DFT results

As measured, LiTaO3 (R3c) has a volume of 10.56 Å³/atom (diffraction).
Q: What does LDA give for ferroelectric lithium tantalate?
A: The volume is 10.2 Å³/atom.